Calculated properties

We ran r2SCAN+rVV10 on BiAg2GeO5 in P21/c and found that its crystal density is 6.50 g/cc, its decomposition energy (negative if stable) is 86 meV atom⁻¹ and its crystal binding energy relative to isolated atoms is 4.03 eV/atom.
When Ta2Ir5Si in P-4m2 is calculated with r2SCAN, the crystal density is 18.21 g/cc, the decomposition energy (negative if stable) is 84 meV atom⁻¹ and the DOS at the Fermi level is 0.31 per eV per atom.
We ran r2SCAN on SnY3As2 in P-3m1 and found that its enthalpy of formation is -1.44 eV/atom.
When GaZrSi2 in Pmma is calculated with r2SCAN, the decomposition energy (negative if stable) is 36 meV atom⁻¹, the crystal binding energy relative to isolated atoms is 4.93 eV/atom and the DOS at the Fermi level is 0.23 per eV per atom.
We ran r2SCAN on AgCu2Ir in P4mm and found that its enthalpy of formation is 0.03 eV/atom.
We ran r2SCAN on the PtFeSi(210) surface in Pnma and found that its workfunction is 4.90 eV.
We ran r2SCAN on GaIn2MnTi4 in P4/mmm and found that its enthalpy of formation is -0.32 eV/atom.
We ran r2SCAN+rVV10 on SbSe2 in P-3m1 (no spin) and found that its calculated E_gap is 0.00 eV.
We ran r2SCAN on Ba2Si5N8 in Pmn21 and found that its mean atomic volume is 12.6 Å³/atom.
We ran r2SCAN on orthorhombic-II zirconium dioxide and found that its net magnetization is 0.00 μB per atom.
When Fe4Ge3 in P-4m2 is calculated with r2SCAN (remark: the magnetic order is undecided), the net magnetization is 1.51 μB per atom.
When Mn3FeTiN4 in Cmm2 is calculated with r2SCAN, the calculated minimum direct energy gap is 0.16 eV.
When Cu3GdO3 in P2/c is calculated with r2SCAN+rVV10, the maximum local magnetic moment is 6.84 μ_B, the magnetic polarization J is 0.00 T and the ferromagnetic stabilization energy relative to the lowest competing magnetic order is -5 meV per magnetic atom.
We ran r2SCAN on Li2IrTeSe5 in P212121 and found that its mean atomic volume is 21.2 Å³/atom.
We ran r2SCAN on TiY2BaO6 in Pnma and found that its crystal density is 4.98 g/cc, its decomposition energy (negative if stable) is 51 meV atom⁻¹ and its crystal binding energy relative to isolated atoms is 6.79 eV/atom.
When the PtNbCuS4(100) surface in I-4 is calculated with r2SCAN, the surface energy is 0.49 J m-2.
When rutile-type magnesium hydride is calculated with r2SCAN, the crystal density is 1.45 g/cc, the decomposition energy (negative if stable) is -265 meV atom⁻¹ and the crystal binding energy relative to isolated atoms is 2.39 eV/atom. Measurements on it find a density of 1.45 g/cm³ and a cohesive energy of 658.3 kJ/mol, or 2.274 eV per atom (298 K).
When Nb4Ge3 in P-3m1 is calculated with r2SCAN, the enthalpy of formation is -0.39 eV/atom.
When the tantalum arsenide(112) surface in I41md is calculated with r2SCAN, the surface energy is 2.01 J m-2.
We ran r2SCAN+U on calcium selenite in P21/m and found that its calculated E_gap is 3.91 eV.
When the (130) surface of Ba2ZnSb2 in Ibam is calculated with r2SCAN, the surface energy is 0.45 J m-2.
We ran r2SCAN+rVV10 on silver selenite in P21/c (no spin) and found that its calculated minimum direct energy gap is 2.39 eV.
When Sc6MnNi in Imm2 is calculated with r2SCAN, the crystal density is 3.82 g/cc, the decomposition energy (negative if stable) is 35 meV atom⁻¹, the crystal binding energy relative to isolated atoms is 4.13 eV/atom and the DOS at the Fermi level is 0.95 per eV per atom.
When Li3Ni10Mn2O16 in P2221 is calculated with r2SCAN+U, the crystal density is 5.70 g/cc and the decomposition energy (negative if stable) is 44 meV atom⁻¹.
When the AlRe3(211) surface in Pm-3n is calculated with PBEsol, the workfunction is 4.81 eV.
When MoMn2Si in Fm-3m is calculated with anisotropic Eliashberg theory in r2SCAN, the T_c (anisotropic Eliashberg, r2SCAN) is 0.0 K.
When Sc2MnO4 in Fd-3m is calculated with r2SCAN+U, the crystal density is 4.01 g/cc and the decomposition energy (negative if stable) is 0 meV atom⁻¹.
We ran r2SCAN on ZnPdNa in P2/m and found that its mean atomic volume is 21.7 Å³/atom.
We ran r2SCAN+rVV10 on Sn2GeO4 in P2/c and found that its net magnetization is 0.00 μB per atom.
When Al2MgSe4 in Fd-3m is calculated with r2SCAN+rVV10, the net magnetization is 0.00 μB per atom.
When ThTe2I2 in P-1 is calculated with r2SCAN+rVV10, the calculated E_gap is 1.55 eV.
We ran r2SCAN on zinc aluminum selenide in C2/m and found that its mean atomic volume is 21.4 Å³/atom. Experimentally, ZnAl2Se4 (I-4) has a volume of 23.58 Å³/atom (diffraction).